{"formula": "Cs2PtCl2Br2", "sg": "Pmm2", "xc": "rev-vdW-DF2", "remark": "doubtful", "m_e* [m₀]": 0.90}
{"formula": "scheelite-type YVO4", "sg": "I41/a", "xc": "GGA-PBEsol", "Γ-point frequency of the computational cell's topmost phonon branch [1/cm]": 830.6}
{"formula": "LaPdAuAg", "sg": "R3m", "xc": "SevenNet-l3i5 (machine-learned potential)", "remark": "without LO-TO splitting", "top zone-centre optical mode [1/cm]": 146}
{"formula": "ZrMo2SiC4", "sg": "P3m1", "xc": "PET-OMat-S (machine-learned potential)", "remark": "without LO-TO splitting", "top zone-centre optical mode [1/cm]": 735}
{"formula": "Rb2AuCl", "sg": "Cmcm", "xc": "HSE", "average volume per atom [Å³/atom]": 38.0}
{"formula": "monoclinic WP2", "expt.": "volume = 14.60 Å³/atom (diffraction)", "xc": "HSE", "average volume per atom [Å³/atom]": 14.4}
{"formula": "Sn4BN3", "sg": "Pm-3m", "xc": "r²SCAN+SOC", "average volume per atom [Å³/atom]": 13.9}
{"formula": "K3VO4", "sg": "I-42m", "xc": "r²SCAN", "static k value": 5.9}
{"formula": "MnO", "sg": "Cmc21", "expt.": "MnO (manganosite, Fm-3m): density = 5.364 g/cm³", "xc": "GGA-PBEsol", "density [g/cc]": 4.921, "mean NN distance [Å]": 1.975, "cell length a [Å]": 3.306, "b-axis length [Å]": 5.300, "lattice constant c [Å]": 5.463, "⟨d_NN⟩ (O site, 4-fold coordination) [Å]": 1.988}
{"formula": "ScIn2", "sg": "P6/mmm", "xc": "GGA-PBEsol", "basal-plane ρ_e-ph at 300 K [μΩ cm]": 40.39, "ρ_c (phonon-limited, 300 K) [μΩ cm]": 22.26, "EPC constant λ": 0.458, "electronic mean free path ℓ at 300 K [nm]": 5.944}
{"formula": "KVOBr3Cl", "sg": "P1", "xc": "HSE", "calculated smallest valence-to-conduction band gap at the same k-point [eV]": 2.068}
{"formula": "tetragonal CHN", "sg": "I4mm", "xc": "DD-RSH-CAM", "calculated E_g [eV]": 11.48}
{"formula": "Ni6SnAs", "sg": "P4/mmm", "xc": "GGA-PBEsol", "B_0 [GPa]": 201}
{"formula": "InNbO4", "sg": "Pnc2", "case": "(001) in-plane biaxial strain of +2.4%", "xc": "GGA-PBEsol", "elastic strain energy [meV atom⁻¹]": 11.77, "⟨σ_∥⟩ (tension positive) [GPa]": 6.440}
{"formula": "YScZnAg", "sg": "P4mm", "xc": "PET-MAD-S 1.6 (machine-learned potential)", "average volume per atom [Å³/atom]": 21.3}
{"formula": "MgGeN2", "sg": "R-3m", "case": "-1% uniaxial strain along [11-20]", "xc": "PBEsol+D3", "elastic strain energy [meV atom⁻¹]": 1.245, "applied uniaxial stress (σ > 0 for tension) [GPa]": -4.307}